Simulation summary

crystal  space group  case  theory  remark  result  lab value
Tl13Sb5O2  P-1  (001) surface  r2SCAN  -  molecular H<sub>2</sub>O adsorption energy (DFT, r2SCAN) -0.57 eV  -
monoclinic Ni<sub>15</sub>La<sub>48</sub>C  Cm  no spin  r2SCAN  -  E<sub>f</sub> -0.15 eV/atom  -
orthorhombic zinc nitride fluoride (Zn<sub>2</sub>NF)  Pna2<sub>1</sub>  -  HSE06  -  calculated E<sub>gap</sub> 2.46 eV  Zn2NF (phase not stated): band gap 2.8 eV
monoclinic V<sub>4</sub>AlCe<sub>2</sub>LiO<sub>16</sub>  C2/m  -  HSE06  -  atomic volume 13.7 Å³ per atom  -
triclinic ZrPtSbS<sub>4</sub>Br<sub>3</sub>  P-1  -  r2SCAN+rVV10  -  calculated E<sub>gap</sub> 1.37 eV  -
LuPuO4  Fddd  -  r2SCAN  -  net magnetization 0.50 μB per atom  -
triclinic lithium dichromate (Li<sub>2</sub>Cr<sub>2</sub>O<sub>7</sub>)  P-1  -  r2SCAN+rVV10  -  shear modulus 24 GPa; E-modulus 61 GPa  -
cubic GdCs<sub>3</sub>F<sub>6</sub>  Ia-3  (111) surface  r2SCAN+rVV10  -  VBM depth below vacuum 6.52 eV  -
tetragonal In<sub>3</sub>AgSb<sub>2</sub>Te<sub>2</sub>  P-4m2  (001) surface  the study of adsorption in HSE06+D4 (starting from r2SCAN+rVV10's structures)  -  HSE06+D4 adsorption energy of sulfur 0.66 eV  -
ScTaO4  P21/c  -  r2SCAN+rVV10  -  crystal density 6.80 g/cm^3; decomposition energy ΔE<sub>d</sub> (compound minus competing phases) 29 meV/atom; cohesive energy E<sub>c</sub> 7.49 eV/atom  -
cubic TlNaCs<sub>2</sub>F<sub>6</sub>  Fm-3m  (111) surface  r2SCAN+rVV10  -  γ<sub>surf</sub> 0.52 J m⁻²  -
TiS2  R-3m  -  HSE06+D3  -  atomic volume 19.7 Å³ per atom  TiS2 (C2/m): volume 39.12 Å³/atom (diffraction)
rhombohedral NiBe<sub>32</sub>Te<sub>32</sub>  R3m  -  r2SCAN  -  atomic volume 22.4 Å³ per atom  -
tetragonal AlIn<sub>4</sub>SbAs<sub>4</sub>  I-4  (312) surface  r2SCAN  -  γ<sub>surf</sub> 0.58 J m⁻²  -
monoclinic Nb<sub>9</sub>O<sub>25</sub>P  C2  -  r2SCAN  -  atomic volume 13.4 Å³ per atom  Nb9O25P (I-4): volume 13.31 Å³/atom (diffraction)
trigonal In<sub>2</sub>LaSrAs<sub>3</sub>  P3m1  (11-20) surface  r2SCAN  on (11−20), N next to La and Sr, H to As and La  r2SCAN NH<sub>3</sub>* dissociation barrier 0.59 eV; E<sub>TS</sub> for NH<sub>3</sub> dissociation in r2SCAN -0.35 eV; r2SCAN energy of NH<sub>3</sub> fragments coadsorbed on neighboring sites -1.14 eV  -
trigonal Cd<sub>8</sub>MgTeS<sub>8</sub>  P-31m  -  r2SCAN  -  bulk modulus K 77 GPa  -
orthorhombic AlCo<sub>5</sub>Th<sub>4</sub>Y<sub>8</sub>  Immm  -  r2SCAN  -  bulk modulus K 60 GPa  -
BiRhSe  P213  -  r2SCAN+rVV10  -  E<sub>f</sub> -0.50 eV/atom  -
monoclinic CuCsSiS<sub>3</sub>  P2<sub>1</sub>/c  -  r2SCAN+rVV10  -  bulk modulus K 17 GPa  -
SrNb2Se4  P212121  (001) surface  r2SCAN+rVV10  -  γ<sub>surf</sub> 0.88 J m⁻²  -
trigonal WBe<sub>2</sub>BaN<sub>4</sub>  P31c  -  r2SCAN  -  atomic volume 13.8 Å³ per atom  -
Sc6Os6Ga16Sn  Fm-3m  -  r2SCAN  -  crystal density 9.03 g/cm^3; decomposition energy ΔE<sub>d</sub> (compound minus competing phases) 12 meV/atom; cohesive energy E<sub>c</sub> 4.69 eV/atom; DOS at the Fermi level 0.37 per eV per atom  -
trigonal Ta<sub>2</sub>CSeS  P321  -  HSE06  -  calculated E<sub>gap</sub> 0.13 eV  -
monoclinic ZrTe<sub>2</sub>O<sub>8</sub>  P2/c  -  r2SCAN  -  shear modulus 53 GPa; E-modulus 134 GPa  -
orthorhombic dicalcium ruthenate (Ca<sub>2</sub>RuO<sub>4</sub>)  Pbca  bands: r2scan, kelvin: 600  r2SCAN+DMFT on the frontier bands at 600 K  -  instantaneous m<sub>loc</sub> along one axis (DMFT, frontier bands) 1.99 Bohr magnetons  -
monoclinic Ga<sub>3</sub>Co<sub>4</sub>Y<sub>5</sub>  Pm  neutral vacant Y site, Y-rich  r2SCAN  -  E<sub>f</sub> 0.43 eV  -
triclinic Cs<sub>3</sub>C<sub>14</sub>  P-1  -  HSE06  -  calculated E<sub>gap</sub> 0.00 eV  -
Fe3Co  P4/mmm  -  r2SCAN  -  bulk modulus K 195 GPa  -
orthorhombic Nb<sub>3</sub>CsO<sub>7</sub>  Pnma  -  r2SCAN  the magnetic order is undecided  highest magnetic moment on any atom 0.32 Bohr magnetons; saturation magnetisation μ_0M_s 0.13 T; energy change from FM to the most stable non-FM ordering 0.0 meV per magnetic atom  -
monoclinic MnHAsO<sub>4</sub>·H<sub>2</sub>O  P2<sub>1</sub>  -  r2SCAN+U+rVV10  -  exfoliation energy 34.8 meV/Å²  -
rhombohedral RuZrRhScTe<sub>2</sub>  R3m  (11-20) surface  RPBE  on (11−20), next to Ru  RPBE energy barrier for dissociative chemisorption of CH<sub>4</sub>(g) 0.68 eV; CH<sub>4</sub> dissociation TS energy (RPBE) 0.68 eV  -